DFT results

ZrGeO$_4$ (space group P-4m2) was studied in MACE-MPA-0+D3(BJ) (machine-learned potential), where its energy of formation equals -2.50 eV/atom. Within EAM (force field), AlCu (space group R-3m) (remark: doubtful: it relaxed to a cell whose proportions differ from the given one's by over 8%) is found to have a volume of 14.4 Å³/atom. In experiments on AlCu (C2/m), the volume is 14.03 Å³/atom (diffraction). TaSi$_3$CGe$_3$ (space group Pmm2) was studied in GFN1-xTB (tight binding), where its volume equals 15.5 Å³/atom. Within SCAN, ScTaO4 (space group Cmmm) (-1.2% biaxial strain in the (001) plane) is found to have a calculated band gap of 2.96 eV. cubic perovskite KNbO$_3$ ((001)-plane biaxial strain: +0.75%) was studied in DFT-PBEsol, where its density equals 4.662 g/cm³, its mean distance to the nearest neighbour equals 2.163 Å, its shortest distance from K to its first shell of neighbours equals 2.826 Å, its longest distance from K to its first shell of neighbours equals 2.840 Å and its strain normal to the (001) plane equals -0.260 %. In the lab, unstrained KNbO3 (cubic perovskite, Pm-3m) shows a density of 4.634 g/cm³ (calculated from crystal structure). PdNiSi$_2$ (space group Pmc2$_1$) ((100)-plane biaxial strain: +2%) was studied in DFT-PBEsol, where its lattice constant a equals 3.252 Å, its lattice constant b equals 5.963 Å, its lattice constant c equals 5.456 Å, its density equals 6.945 g/cm³, its mean distance to the nearest neighbour equals 2.335 Å and its shortest distance from Ni to its first shell of neighbours equals 2.306 Å. Within PBE+U, NaV$_6$O$_{15}$F (space group Amm2) is found to have a largest spin moment on one atom of 0.000 μB. Within r²SCAN+D3(BJ), ZrSe$_2$ (space group I4$_1$/amd) is found to have a volume of 26.2 Å³/atom. Within rev-vdW-DF2, Ge$_2$SbScTe$_5$ (space group P3m1) (at the lattice parameters of Ge$_2$SbGaTe$_5$) is found to have a mean distance to the nearest neighbour of 2.915 Å and a mean distance from the Sc site to its 6 nearest neighbours of 2.934 Å. Within DFT (r2SCAN), lepidocrocite (HFeO2) (space group Cmcm) (at 10 GPa) (remark: not the ground state) is found to have a net moment of 1.25 μB/atom. NbRuSb (space group F-43m) (at the lattice parameters of NbCoSb) was studied in rVV10 (remark: without LO-TO splitting), where its top optical phonon equals 266 cm-1. Sc$_4$AlN$_5$ (space group R-3m) (under uniaxial strain of -1% in the [11-20] direction) was studied in DFT-PBE, where its lattice constant a equals 3.141 Å, its lattice constant c equals 38.38 Å, its density equals 4.233 g/cm³, its mean distance to the nearest neighbour equals 2.198 Å, its shortest distance from Al to its first shell of neighbours equals 2.120 Å and its longest distance from Al to its first shell of neighbours equals 2.159 Å.